DFT results

Na5(CN2)2(N3) (I4/mmm) by r²SCAN+rVV10 => atomic volume 12.9 Å3/atom
PbCdP2Se6 (P-1, No. 2) by r2SCAN => atomic volume 27.7 Å3/atom
ScNiAs (P-62m, No. 189) by r²SCAN+rVV10 => atomic volume 15.0 Å3/atom
Rb3BaMgSn (P4/nmm, No. 129) by r2SCAN => atomic volume 62.3 Å3/atom
Li2GeTeO6 (R3, No. 146) by HSE06 => atomic volume 9.3 Å3/atom
Rb4(N3)3I (Im-3, No. 204) by r²SCAN+rVV10 => atomic volume 21.2 Å3/atom
NaSnN (P63mc, No. 186) by optB86b-vdW => atomic volume 17.5 Å3/atom; vs measured: volume = 17.44 Å³/atom (220 K, diffraction)
Y2Mo3Si4 (P21/c) by r2SCAN => atomic volume 16.8 Å3/atom
Li8GeO6 (C2, No. 5) by HSE06 => atomic volume 9.0 Å3/atom; vs measured: Li8GeO6 (P63cm): volume = 9.37 Å³/atom (diffraction)
CdPbBi2 (R-3m, No. 166) by PBE => atomic volume 32.2 Å3/atom
Tl3(HPO3)(OH) (R3, No. 146) by r²SCAN+rVV10 => atomic volume 16.8 Å3/atom
MgAu2O4 (I41/a, No. 88) by r2SCAN => atomic volume 11.8 Å3/atom
PtGe2 (Pnnm, No. 58) by r2SCAN => atomic volume 17.7 Å3/atom; vs measured: volume = 17.39 Å³/atom (diffraction)
ScHCl (R-3m, No. 166) by r2SCAN => atomic volume 16.0 Å3/atom
AgSn3SbTe5 (R3m) by r²SCAN+rVV10 => atomic volume 30.3 Å3/atom
Ba2TiS4 (Pnma, No. 62) by r²SCAN+rVV10 => atomic volume 27.2 Å3/atom; vs measured: volume = 27.27 Å³/atom (diffraction)
PbBeGeO4 (Cc, No. 9) by PBEsol => atomic volume 13.1 Å3/atom
Ba2HfS4 (I4/mmm, No. 139) by r²SCAN+rVV10 => atomic volume 27.3 Å3/atom
VAl3Ge (R-3m, No. 166) by r2SCAN => atomic volume 18.9 Å3/atom
CsCuTiSe3 (Cmc21, No. 36) by r²SCAN+rVV10 => atomic volume 25.3 Å3/atom
Na4CuAuSb2 (Pnnm, No. 58) by r²SCAN+rVV10 => atomic volume 24.4 Å3/atom
PaSe (C2/m, No. 12) by r2SCAN => atomic volume 24.4 Å3/atom
NH4GaBr2 (P1) by r2SCAN => atomic volume 16.9 Å3/atom
Li3PtSi (R3m, No. 160) by PBEsol => atomic volume 13.5 Å3/atom
LiBiO2 (Pnma, No. 62) by r²SCAN+D4 => atomic volume 14.0 Å3/atom; vs measured: LiBiO2 (Ibam): volume = 14.51 Å³/atom (diffraction)
NaAu(SH)2 (C2, No. 5) by r2SCAN => atomic volume 19.2 Å3/atom
CsBiO2 (C2/c, No. 15) by r2SCAN => atomic volume 24.6 Å3/atom
Na11Hg2Cd2 (Cmm2, No. 35) by r2SCAN => atomic volume 31.5 Å3/atom
α-LiAlO2 by r2SCAN => atomic volume 8.0 Å3/atom; vs measured: LiAlO2 (P41212): volume = 10.52 Å³/atom (diffraction)
K2Zr(BO3)2 (R-3m, No. 166) by r2SCAN => atomic volume 12.8 Å3/atom; vs measured: volume = 12.83 Å³/atom (diffraction)
Na2Mg11Ga6 (R-3m) by r2SCAN => atomic volume 21.5 Å3/atom
Sr3Mn4Hg2P6 (C2/m, No. 12) by r²SCAN+rVV10 => atomic volume 21.8 Å3/atom